DFT results

orthorhombic intermetallic TiTaCu$_5$Pt (space group #25), -3.6% biaxial strain parallel to (001), zero out-of-plane strain / EAM (force field) / strain energy E$_s$: 32.39 meV atom⁻¹ / mean in-plane stress σ$_∥$ (positive = tensile): -11.91 GPa
orthorhombic intermetallic Ni$_2$AgSn (space group #40), at 2 GPa / PBEsol / volume per atom: 14.1 Å3/atom
cubic CsSrH$_3$ (cesium strontium hydride) (space group #221), +2% strain along [001], no Poisson relaxation / PBEsol (remark: without LO-TO splitting) / highest Γ-point phonon frequency: 1058 cm⁻¹
L21 AlCo$_2$Nb, at 2 GPa / HSE06 / calculated band gap: 0.00 eV
tetragonal intermetallic TaTi (space group #129), (100) plane strained biaxially by +1.5% / SCAN / calculated band gap: 0.00 eV
tetragonal intermetallic RhNi$_3$Cu$_4$ (space group #139), at 15 GPa / PBEsol / net magnetic moment μ: 0.13 μB per atom
orthorhombic intermetallic Ce$_4$Pt$_3$AuIn$_2$ (space group #38) / HSE06 / volume per atom: 22.8 Å3/atom
cubic ZrFePb$_2$O$_6$ (zirconium iron lead oxide) (space group #225), lattice fixed to that of TiFePb$_2$O$_6$ / r2SCAN / net magnetic moment μ: 0.20 μB per atom
trigonal CdHg$_2$Te$_3$ (cadmium mercury telluride) (space group #164) / r2SCAN / calculated band gap: 0.00 eV
orthorhombic Y$_2$SiO$_5$ (space group #62) / HSE06 / onset energy of strong light absorption (abs. coeff. 10/μm): 6.871 eV / reflectivity R(λ = 589 nm): 7.061 % / RI at 589 nm: 1.724 / optical extinction coefficient at a wavelength of 589 nm: 0.000 / RI at 193 nm: 2.066 / optical extinction coefficient at a wavelength of 193 nm: 0.024 [experiment: Y2SiO5 (monoclinic C, C2/c): refractive index 1.8 (single crystal)]
orthorhombic ScTe$_2$ (scandium telluride) (space group #71), +0.5% uniaxial strain parallel to [010] / r2SCAN (remark: doubtful) / strain energy E$_s$: 0.239 meV atom⁻¹
ScRh2Ga4 (space group R-3m) / MACE-MPA-0 (machine-learned potential) / bulk modulus B$_0$: 110 GPa
trigonal Sr$_3$PbSn$_2$O$_9$ (strontium lead tin oxide) (space group #164) / SCAN / calculated minimum vertical band gap: 0.948 eV
monoclinic Zr$_2$CrWN$_4$ (zirconium chromium tungsten nitride) (space group #12), lattice fixed to that of Zr$_2$TiWN$_4$ / LDA / calculated band gap: 0.00 eV
monoclinic intermetallic La$_3$Zn$_4$Sn$_2$ (space group #12) / PET-OMat-S (machine-learned potential) / ΔH$_f$: -0.57 eV per atom
tetragonal intermetallic Ru$_4$Pd$_5$ (space group #139) / r2SCAN / bulk modulus B$_0$: 235 GPa
orthorhombic Hf$_3$TiTa$_4$Si$_4$ (hafnium titanium tantalum silicide) (space group #38), -3% uniaxial strain parallel to [010] / r2SCAN / unit-cell edge length a: 5.388 Å / cell length b: 5.222 Å / c-axis lattice parameter: 14.56 Å / density: 11.51 g/cc / average nearest-neighbor distance: 2.661 Å / shortest bond length from Hf to its first coordination sphere: 2.683 Å
orthorhombic intermetallic Pt$_4$NiGa (space group #65), ferromagnetic configuration / PBEsol / ΔH$_f$: -0.33 eV per atom
trigonal ZnSnCl$_6$ (zinc tin chloride) (space group #149) / PBEsol / calculated minimum vertical band gap: 1.224 eV
trigonal Nb$_2$C (niobium carbide) (space group #164), (10$\bar{1}$0) plane strained biaxially by +0.75% / LAK / DOS within ~0.2 eV of E$_F$: 0.281 states/eV per atom / mean Fermi speed: 3.727 10⁵ m/s
Ruddlesden–Popper Sr3Ti2O7 (space group I4/mmm), +0.75% biaxial strain in the (100) plane / HSE06 / calculated band gap: 3.42 eV [experiment: unstrained Sr3Ti2O7 (I4/mmm): band gap 3.44 eV (powder, 295 K, diffuse reflectance)]
orthorhombic GeH$_3$Cl (space group #36), (001) plane strained biaxially by -1% / r2SCAN+D3(BJ) / calculated minimum vertical band gap: 5.303 eV
tetragonal intermetallic U$_2$Pt$_2$In (space group #127) / rev-vdW-DF2+SOC (remark: not the ground state) / DOS within ~0.2 eV of E$_F$: 2.175 states/eV per atom / largest atomic spin magnetic moment: 1.253 μ_B / largest orbital moment magnitude on any atom: 1.762 μ_B
fcc Ni / PBEsol / elastic Debye temperature θ$_D$: 511.3 K [experiment: Debye temperature 456 K (bulk)]